First-principles data

As4Se2S3 (C2/c), -2.4% uniaxial strain along [100] by HSE06+D3(BJ) -> calculated energy band gap 1.29 eV
tetragonal Y2CoPdC (P4/mmm, tetragonal) by r2SCAN meta-GGA -> V/N 17.6 Å^3/atom
monoclinic VOI (P2/c, monoclinic) by rVV10 -> V/N 20.4 Å^3/atom
cubic K2PdH6 (Fm-3m, cubic) by r2SCAN meta-GGA -> isotropic shear modulus μ (Hill approximation) 9.69 GPa, E_Hill 24.48 GPa, elastic constant C11 29.55 GPa, elastic constant C12 11.04 GPa, elastic constant C44 9.99 GPa
RbAgHgSe2 (I-4m2) by DFT (PBEsol) (remark: without LO-TO splitting) -> highest Γ-point phonon frequency 152 cm⁻¹
hexagonal molybdenum phosphide (P63/mmc, hexagonal), (0001) biaxial strain, ε = -1% by DFT-LDA -> V/N 13.7 Å^3/atom; vs experiment: unstrained MoP (P-6m2): volume 14.35 Å³/atom (diffraction)
η-AuSn4 (Ccce, orthorhombic), strained +1.8% in shear between [001] and [100] by DFT (PBEsol) -> D(E) averaged from about 0.2 eV below to about 0.2 eV above E_F 0.442 states/eV per atom, elastic strain energy 0.966 meV/atom, shear stress 0.680 GPa
tetragonal Ba2RuPbS6 (P4/mmm, tetragonal) by MACE-MPA-0 (machine-learned potential) (remark: without LO-TO splitting) -> highest Γ-point phonon frequency 368 cm⁻¹
monoclinic GaB4AsSb4 (Cm, monoclinic), (001) biaxial strain, ε = -2.4% by r2SCAN meta-GGA -> unit-cell parameter a 12.17 Å, unit cell dimension b 3.669 Å, lattice parameter c 9.302 Å, crystal density 6.113 g/cm³, mean distance to the closest neighbouring atom 2.221 Å, smallest first-neighbour distance of arsenic 2.082 Å
orthorhombic BaMg5Hg2 (Immm, orthorhombic) by MACE-MPA-0 (machine-learned potential) -> E_f -0.24 eV atom⁻¹
triclinic C28H26N4S4 (P-1, triclinic) by r2SCAN+D3(BJ) -> V/N 10.1 Å^3/atom; vs experiment: volume 10.55 Å³/atom (133 K, diffraction)
monoclinic nickel digermanide (C2/m, monoclinic), uniaxial [100] strain of +3% by DFT-LDA -> D(E) averaged from about 0.2 eV below to about 0.2 eV above E_F 0.354 states/eV per atom
orthorhombic PdAu5Zn4 (Cmmm, orthorhombic) by PET-OMat-S (machine-learned potential) -> B_0 120 GPa
trigonal TiRuPt2Si5 (P3m1, trigonal), uniaxial [0001] strain of -1.5% by r2SCAN meta-GGA -> unit-cell parameter a 4.027 Å, lattice parameter c 10.15 Å, crystal density 7.913 g/cm³, mean distance to the closest neighbouring atom 2.456 Å, smallest first-neighbour distance of platinum 2.478 Å, maximum distance from Pt to its first-shell neighbors 2.592 Å
orthorhombic SiCAs2 (Pmn21, orthorhombic) by r2SCAN+D3(BJ) -> V/N 16.9 Å^3/atom
tetragonal W5Ta (P4/mmm, tetragonal), (001) biaxial strain, ε = +2% by PET-OMAD-S (machine-learned potential) -> V/N 16.3 Å^3/atom
Re3Pt12Cu (P4/mmm), +1.5% shear strain between [001] and [100] by r2SCAN meta-GGA -> mean distance to the closest neighbouring atom 2.725 Å, smallest first-neighbour distance of platinum 2.689 Å, maximum distance from Pt to its first-shell neighbors 2.852 Å
monoclinic Sc2AlInTe6 (Cm, monoclinic) by rev-vdW-DF2 (remark: doubtful: the cells may differ in a second way, such as a distortion that only some of them made, so their differences needn't come from the stated change) -> unit-cell parameter a 20.25 Å, β (conventional cell) 97.31 °
Hf3Cu2AgS8 (R-3m) by DFT (PBEsol) -> E_f -1.07 eV atom⁻¹
orthorhombic FeMn6Pd (Pmm2, orthorhombic) by MACE-MPA-0 (machine-learned potential) -> isotropic shear modulus μ (Hill approximation) 62.97 GPa, E_Hill 159.3 GPa, Voigt-Reuss-Hill Poisson ratio ν_VRH 0.265, isotropic aggregate V_P 4.788 km/s, speed of sound (shear waves, polycrystal) 2.708 km/s, elastic Debye temperature θ_D 392.9 K
monoclinic YAlCl6 (C2, monoclinic) by PET-OMAD-S+D3(BJ) (machine-learned potential) -> V/N 24.6 Å^3/atom
orthorhombic Ag7Ni2 (Fmmm, orthorhombic) by PET-OMat-S (machine-learned potential) -> V/N 16.2 Å^3/atom
rhombohedral LaAg4Al3 (R-3m, rhombohedral) by HSE06 hybrid DFT -> D(E) averaged from about 0.2 eV below to about 0.2 eV above E_F 0.299 states/eV per atom
Mg2C3 (Pnnm), at 12 GPa by HSE06 hybrid DFT -> calculated smallest direct gap 3.546 eV, reciprocal of the direction-averaged inverse hole effective mass 1.087 mₑ, median energy of optical transitions 6.179 eV